DFT results

C54-TiSi2 | DFT (r2SCAN) | lattice parameter a 4.784 Å | lattice parameter b 8.237 Å | lattice parameter c 8.518 Å | ρ_calc 4.117 g/cm^3 | average distance from each atom to its closest neighbor 2.528 Å | d_min(Ti–first shell) 2.546 Å; vs experimental value: a = 4.8, b = 8.268, c = 8.552 Å (diffraction, on the paper's own axes), density = 4.043 g/cm³
ordered Ga0.5Al0.5N [P3m1], (0001)-plane biaxial strain: -1.2% | LAK | electron effective mass 0.27 m_0
zirconium tantalum tungsten carbide ZrTa2WC4 [Cmmm], (010)-plane biaxial strain: +2% | DFT (PBE) | DOS within ~0.2 eV of EF 0.326 states/eV per atom | E(ε) − E(0) 20.25 meV/atom | average of the two in-plane principal stresses (tension taken as positive) 13.93 GPa
ordered PbHf0.5Zr0.5O3 [I4mm] | DFT (PBEsol) | formation energy -2.61 eV/atom
ordered Cd0.5Mg0.5Te [P-6m2] | rev-vdW-DF2 | lattice parameter a 4.634 Å | lattice parameter c 15.39 Å | ρ_calc 4.548 g/cm^3 | average distance from each atom to its closest neighbor 2.804 Å
ordered Hf0.25Zr0.25Ti0.5O2 [C222], +1.5% axial strain in the [010] direction | PET-MAD-S 1.6 (machine-learned potential) | E(ε) − E(0) 1.066 meV/atom | tension-positive uniaxial stress 1.814 GPa
Ag7In3 [P3m1], +1.6% uniaxial strain along [0001] | PET-MAD-S 1.6 (machine-learned potential) | volume 19.7 Å³ per atom
quartz-type GeO2, +0.75% axial strain in the [1-100] direction | HSE06@PBE | computed minimum direct energy gap 5.338 eV; vs experimental value: unstrained GeO2 (hexagonal, quartz type, P3121): band gap = 6.6 eV
HfSi2Ge3 [Cm] | DFT (r2SCAN) | volume 20.7 Å³ per atom
zirconium molybdenum ruthenium nitride ZrMoRu2N2 [P4mm] | DFT (LDA) | lattice parameter a 2.961 Å | lattice parameter c 8.382 Å | ρ_calc 9.431 g/cm^3 | average distance from each atom to its closest neighbor 2.049 Å
TaNbCN [P3m1], +1.5% axial strain in the [0001] direction | PET-MAD-S 1.6 (machine-learned potential) | volume 13.7 Å³ per atom
NaYGe2O6 [P4/mmm] | HSE06@PBE | computed E_gap 2.80 eV
trigonal Se [P3221], +1% biaxial strain in the (0001) plane | PBE+D3(BJ) (remark: doubtful: it relaxed to a cell whose proportions differ from the given one's by over 8%) | volume 24.8 Å³ per atom; vs experimental value: unstrained Se (P3121): volume = 26.10 Å³/atom (diffraction)
intermetallic Ag2InSn [P3m1], (0001)-plane biaxial strain: -1.6% | DFT (r2SCAN) (remark: doubtful) | DOS within ~0.2 eV of EF 0.350 states/eV per atom
cobalt platinum nickel silicide CoPtNi2Si4 [Pm] | GFN1-xTB (tight binding) (remark: doubtful: it relaxed to a cell whose proportions differ from the given one's by over 8%) | volume 13.9 Å³ per atom
Al4PN3 [P-43m], in the Ga4PN3 lattice | DFT (PBE) | average distance from each atom to its closest neighbor 2.055 Å | mean distance d_avg of the 4 nearest atoms from the Al site 2.084 Å
ordered MnZr0.5Ti0.5O3 [R3], +1.5% axial strain in the [1-100] direction | LDA+U | maximum spin magnetic moment on a single atom 4.533 μB
intermetallic V3Fe3Co2 [P-4m2], (001)-plane biaxial strain: +0.5% | DFT (r2SCAN) (remark: doubtful) | DOS within ~0.2 eV of EF 0.374 states/eV per atom | DOS spin polarization near EF 38.09 % | maximum spin magnetic moment on a single atom 2.778 μB
PbBi2Te4, sheet | DFT (PBEsol) | lowest optical phonon frequency at Γ (imaginary shown as negative) 27.19 1/cm
intermetallic CoNiCu [P3m1], -3% axial strain in the [1-100] direction | DFT (PBE) | volume 11.1 Å³ per atom
intermetallic TiTaAl6 [Cmmm] | DFT (PBEsol) | DOS within ~0.2 eV of EF 0.294 states/eV per atom
rutile NbO2 [P42/mnm] | PET-MAD-S 1.6 (machine-learned potential) | volume 11.8 Å³ per atom; vs experimental value: NbO2 (I41/a): volume = 11.72 Å³/atom (diffraction)
intermetallic FePtNi2 [Pmm2], -0.75% axial strain in the [100] direction | LAK | DOS within ~0.4 eV of EF 0.524 states/eV per atom | DOS spin polarization near EF -51.88 % | maximum spin magnetic moment on a single atom 3.425 μB
Sn3SiC4 [P-43m] | DFT (PBE) | formation energy 0.63 eV/atom